Sr3Ru2O7 [I4/mmm], -1% biaxial strain in the (110) plane | HISS | calculated band gap: 0.00 eV
CdSiP2 chalcopyrite, +0.75% isotropic strain within the (001) plane | DFT-PBEsol | electron effective mass: 0.34 m_e
SC16 GaAs | DFT (LDA) | volume: 20.4 Å³/atom [measured: GaAs (F-43m): volume 22.59 Å³/atom (diffraction)]
antiperovskite Sc3InN | LAK | calculated band gap: 0.00 eV
Sc2VAsO8 [#82], under uniaxial strain of +1% in the [001] direction | DSH | calculated band gap: 5.37 eV
NaCaLaBr6 [P3] | hybrid DFT (HSE06) | density: 4.433 g/cm³ | mean distance to the nearest neighbour: 3.066 Å | lattice constant a: 8.027 Å | lattice constant c: 4.574 Å | mean distance from the Ca site to its 9 nearest neighbours: 3.149 Å
Rb3KCu2As2 (rubidium potassium copper arsenide) [#6] | DD-PBE0 | calculated smallest direct gap: 1.817 eV
C5H5Cl3GaN [P21/c] | r2SCAN+D3(BJ) | volume: 14.6 Å³/atom [measured: volume 14.96 Å³/atom (123 K, diffraction)]
beta-acetonitrile (C2H3N) [#36], 2 GPa | evGW0@PBEsol | calculated band gap: 10.24 eV
KB6 (potassium boride) [#221] | DFT (r2SCAN) | density of states within about 0.2 eV of the Fermi level: 0.203 states/eV per atom | shear modulus (Hill average): 114.3 GPa | Young's modulus (Hill average): 269.4 GPa | elastic constant C11: 367.4 GPa | elastic constant C12: 25.89 GPa | elastic constant C44: 86.85 GPa
LaPtAlO6 (lanthanum platinum aluminum oxide) [#149], -3% isotropic strain within the (10-10) plane | MACE-MPA-0 (machine-learned potential) | volume: 12.8 Å³/atom
BaSrHfS4 (barium strontium hafnium sulfide) [#11] | hybrid DFT (HSE06) | volume: 29.3 Å³/atom
TiSiC2 [#186], under uniaxial strain of +1.5% in the [11-20] direction | GW (G0W0@PBE) | calculated smallest direct gap: 1.697 eV
Al2PAs [#164] | HSE12s | density of states within about 0.4 eV of the Fermi level: 0.142 states/eV per atom
Zr2WReS8 [Pmm2] | vdW-DF3-opt2 | volume: 19.6 Å³/atom
BaSiCl6 [#225] | DFT-PBEsol | static dielectric constant: 7.7
Cu2In2S3Te [#5] | hybrid DFT (HSE06) | formation energy: -0.55 eV/atom
intermetallic BaRh3Zn2 [#191], (0001) plane strained biaxially by -3.6%, remaining dimensions unchanged | vdW-DF-C09 | energy relative to the unstrained cell: 43.36 meV/atom | mean in-plane stress, positive in tension: -12.18 GPa
Ba2TlNbO6 (barium thallium niobium oxide) [#148], under uniaxial strain of +1.6% in the [0001] direction | hybrid DFT (HSE06) (remark: doubtful) | hole mass (harmonic mean over directions): 0.670 m_e
VAu3 [Pm-3m], on the lattice of VPt3 | DFT (r2SCAN) (remark: doubtful) | bulk modulus: 301 GPa
Sr2BiI (strontium bismuth iodide) [#166], P2/m-type order, 50% pairs of dissimilar atoms | DFT (r2SCAN) | lattice constant a: 4.890 Å | lattice constant c: 24.05 Å | density: 5.132 g/cm³ | mean distance to the nearest neighbour: 3.384 Å
AsOF [#9], +3% isotropic strain within the (100) plane | PBEsol+D3(BJ) | hole mass (harmonic mean over directions): 1.670 m_e
Pd2NCl [#187], lattice parameters set to Cu2NCl values | rev-vdW-DF2 | density of states within about 0.4 eV of the Fermi level: 0.814 states/eV per atom
Nb2MoReTe8 (niobium molybdenum rhenium telluride) [#156] | rVV10 (remark: doubtful: the cells may be in different spin or electronic states, so their differences needn't come from the stated change) | spin polarisation near the Fermi level: 2.27 %